* BiSbTe3 in R3m: PBE+D3(BJ) volume 32.5 Å³/atom
* SmCr4Fe2Ga6 in Immm: GGA-PBE volume 14.8 Å³/atom
* wurtzite InP in P63mc, +1.2% uniaxial strain along [0001]: GFN1-xTB (tight binding) volume 26.9 Å³/atom; vs measured: unstrained InP (F-43m): volume = 25.41 Å³/atom (diffraction)
* CrMnB8 in C2/m: GGA-PBEsol volume 7.3 Å³/atom
* ordered In0.5Ga0.5P0.5As0.5 in Pmn21, -2% (001) biaxial strain: PET-MAD-S 1.6+D3(BJ) (machine-learned potential) volume 23.4 Å³/atom
* CrNbCSi in R3m: PET-OMat-S (machine-learned potential) volume 12.7 Å³/atom
* L10 NiFe in P4/mmm: GGA-PBE volume 11.3 Å³/atom; vs measured: volume = 11.49 Å³/atom (diffraction)
* NaZnCO3F in P-6m2, under 4 GPa: vdW-DF-cx volume 10.9 Å³/atom
* V5B2Si in I4/mcm, -1.6% biaxial strain in the (100) plane: GGA-PBEsol volume 10.6 Å³/atom; vs measured: unstrained V5B2Si (I4/mcm): volume = 11.38 Å³/atom (diffraction)
* Rb2PtC2 in P-3m1: r²SCAN volume 26.3 Å³/atom; vs measured: volume = 26.08 Å³/atom (diffraction)
* NiSe in P4/nmm: rev-vdW-DF2 volume 17.2 Å³/atom; vs measured: NiSe (P63/mmc): volume = 15.55 Å³/atom (diffraction)
* RuSbAs in Pmn21, +2% (010) biaxial strain: GGA-PBE volume 20.1 Å³/atom
* AuGa2 in Fm-3m: DFT-LDA volume 18.4 Å³/atom; vs measured: volume = 18.57 Å³/atom (diffraction)
* TiGeO4 in Cmmm: CHGNet 0.3.0 (machine-learned potential) volume 10.2 Å³/atom
* gray selenium (Se), under 3 GPa: RPBE+D3 volume 23.6 Å³/atom; vs measured: Se (P3221) at ambient pressure: volume = 27.10 Å³/atom (diffraction)
* FeCo3S8 in R-3, -2% biaxial strain in the (0001) plane: GGA-PBE volume 13.3 Å³/atom